Simulation summary

Within HSE06@PBE, lithium zinc niobate (LiZnNbO4) [P4122, no. 91] (uniaxially strained by +1.6% along [001]) is found to have a calculated smallest direct gap of 5.001 eV.

A sheet of PtS2 was studied in HSE06@PBE, where its calculated smallest direct gap equals 2.812 eV.

Within GW (G0W0 from LDA), Al3PAs2 [P3m1, no. 156] (P = 2 GPa) is found to have a calculated smallest direct gap of 2.711 eV.

ordered Mg0.25Zn0.75O [Pmm2, no. 25] (+0.75% (001) biaxial strain) was studied in SCAN, where its calculated smallest direct gap equals 1.664 eV. In experiments on Mg0.25Zn0.75O (alloy, wurtzite, P63mc), the band gap is 3.8 eV (film, 300 K, optical absorption).

Within r2SCAN+rVV10, ZrSiO4 [Cmmm] is found to have a calculated smallest direct gap of 1.965 eV.

zirconium diselenide (ZrSe2) [P-3m1, no. 164] was studied in HSE06+SOC, where its calculated smallest direct gap equals 1.498 eV. As measured, it has a smallest direct gap of 1.61 eV.

Within DFT (LDA), lanthanum scandate (LaScO3) [P3m1, no. 156] is found to have a calculated smallest direct gap of 3.730 eV. In experiments on LaScO3 (Pnma), the band gap is 6.0 eV (onset of optical conductivity).

Within GW (G0W0 from PBE), lonsdaleite (carbon) [P63/mmc, no. 194] is found to have a calculated smallest direct gap of 6.739 eV. As measured, C (diamond, Fd-3m) has a smallest direct gap of 7.3 eV.

pyrite-type CdS2 [Pa-3, no. 205] (uniaxially strained by +2% along [111]) was studied in HSE06@PBE, where its calculated smallest direct gap equals 2.409 eV.

GaAl3N4 [R-3m] was studied in DFT (r2SCAN), where its calculated smallest direct gap equals 4.344 eV. Experimentally, GaAl3N4 (alloy, P63mc) has a band gap of 5.2 eV (film, doped, 295 K, photoluminescence).

51R-SiC [R3m] (+4.5% biaxial strain in the (0001) plane, other dimensions held) was studied in GFN1-xTB (tight binding), where its calculated smallest direct gap equals 2.969 eV. As measured, unstrained SiC (3C, F-43m) has a smallest direct gap of 6.0 eV (298 K).

CuAu-I ordered In0.5Ga0.5As [P-4m2, no. 115] (+0.75% (001) biaxial strain) was studied in DFT (r2SCAN), where its calculated smallest direct gap equals 0.261 eV. When unstrained In0.5Ga0.5As (alloy, F-43m) is measured, the band gap is 0.81 eV.